compound  space group  theory  average volume per atom [A^3/atom]  expt.
yttrium oxybromide (YOBr)  R3̄m  r2SCAN  21.6  -
HP1-silicon disulfide  -  r2SCAN  24.4  SiS2 (I-42d): volume = 21.34 Å³/atom (diffraction)
ZrCu2Si2  I4/mmm  r2SCAN  14.2  -
Cu₂TiSn  P6₃/mmc  r2SCAN  15.6  -
ThP₂  P2₁/m  r2SCAN+rVV10  22.5  -
TlAl(SO4)2  P-3  r2SCAN  13.6  -
half-Heusler FeTiTe  -  r2SCAN+rVV10  16.5  -
ZnAl₈As₉  I4̄m2  r2SCAN  22.8  -
CsAl₇  R3̄m  PBE  25.1  -
W₂MoReC₄  P3m1  r2SCAN  10.3  -
lead metatantalate (PbTa₂O₆)  Amm2  r2SCAN+rVV10  13.8  -
zirconium nitride fluoride (ZrNF)  R3̄m  vdW-DF3-opt2  11.8  -
HoAuSi  P6₃mc  r2SCAN  20.2  -
Heusler LiIrGa₂  -  PBE  14.1  volume = 13.53 Å³/atom (diffraction)
SrSn2Br6  C2/m  rev-vdW-DF2  32.4  -
Ba₃Sc₄O₉  R3̄m  r2SCAN  14.4  -
CsLaTiO4  Pnma  r2SCAN  16.8  -
BaMgSi  P4/nmm  PBE  28.4  volume = 27.88 Å³/atom (diffraction)
Be₄P₆N₁₂S  Cm  r2SCAN  10.2  -
Cs₄IBr₃  P4/mmm  r2SCAN+rVV10  40.7  -
V₃B₅As  P3̄m1  r2SCAN  9.8  -
Ir₂ZnB₂  I4/mmm  PBE  11.3  volume = 11.08 Å³/atom (diffraction)
ZrNbN₂  R3̄m  r2SCAN  11.4  -
HgBrCl  Pmmn  HSE06+D3  29.7  -